First-principles data

We ran r2SCAN+U+rVV10 on the manganese platinum iodide MnPtI₄ in P4₂/mcm, #132 and found that its mean atomic volume is 41.4 Å³ per atom.
We ran r2SCAN meta-GGA on TiSc₁₀Bi₁₁AcPbO₃₆ in P1, #1 and found that its mean atomic volume is 13.9 Å³ per atom.
When MoW₃Ga₂Cu₂O₁₆ in P1, #1 is calculated with HSE06 hybrid DFT, the mean atomic volume is 23.1 Å³ per atom.
We ran r2SCAN meta-GGA on D022 Ga₃Hf and found that its mean atomic volume is 16.8 Å³ per atom. In experiments on Ga3Hf (I4/mmm), the volume is 17.01 Å³/atom (diffraction).
We ran r2SCAN+rVV10 on SnIn₆Pb₁₁Te₁₂I₆ in P2, #3 and found that its mean atomic volume is 35.8 Å³ per atom.
We ran rev-vdW-DF2 on CdI2-type iridium ditelluride and found that its mean atomic volume is 24.6 Å³ per atom. In experiments on IrTe2 (C2), the volume is 23.77 Å³/atom (100 K, diffraction).
We ran r2SCANh on AlLaSrBaSe₅ in Fmmm, #69 and found that its mean atomic volume is 27.7 Å³ per atom.
We ran r2SCAN meta-GGA on PbInNb₁₆Si₆C₈ in P6̄m2, #187 and found that its mean atomic volume is 14.5 Å³ per atom.
When the K-Ba-Ir compound KBa₁₂Ir₄ in Im3̄, #204 is calculated with r2SCAN+rVV10, the mean atomic volume is 47.2 Å³ per atom.
When indium(III) selenide in P31m, #157 is calculated with r2SCAN+rVV10, the mean atomic volume is 26.9 Å³ per atom. When In2Se3 (R-3m) is measured, the volume is 27.85 Å³/atom (diffraction).
We ran r2SCAN+rVV10 on bismuth tungstate in C2/m, #12 and found that its mean atomic volume is 13.7 Å³ per atom. Measurements on it find a volume of 14.40 Å³/atom (diffraction).
We ran r2SCAN meta-GGA on the cesium zirconium titanium oxide Cs₂ZrTi₃O₉ in P6₃/m, #176 and found that its mean atomic volume is 17.8 Å³ per atom.